Calculated properties

Compound  Symmetry  System  Functional  Remark  Calculated widest gap near the Fermi level [eV]  Calculated gap between filled and empty levels [eV]  measured
ordered Cd<sub>0.25</sub>Mg<sub>0.75</sub>S<sub>0.75</sub>Te<sub>0.25</sub>  No. 156  neutral Cd<sub>Mg</sub> center (next to 1 S and 3 Te), supercell size: 32 atoms  mBJ  -  1.992  1.992  -
HfO<sub>2</sub>  No. 29  Zr<sub>Hf</sub> center, x_Zr = 25%  HSE06@PBE  -  6.019  6.019  undoped HfO2 (amorphous): band gap 5.7 eV (electron energy loss spectroscopy)
In<sub>3</sub>P<sub>2</sub>As  No. 119  neutral As<sub>In</sub> center (next to 4 P), supercell size: 30 atoms  optB88-vdW  -  0.440  0.440  -
ordered BaZr<sub>0.5</sub>Ti<sub>0.5</sub>O<sub>3</sub>  No. 225  neutral V<sub>Zr</sub> center, supercell size: 40 atoms  DFT (PBEsol)  doubtful: the moment doesn't fit the electron count, so bands are partly filled on this k-mesh  2.221  0.000  undoped BaZr0.5Ti0.5O3 (alloy, Pm-3m): band gap 3.3 eV (diffuse reflectance)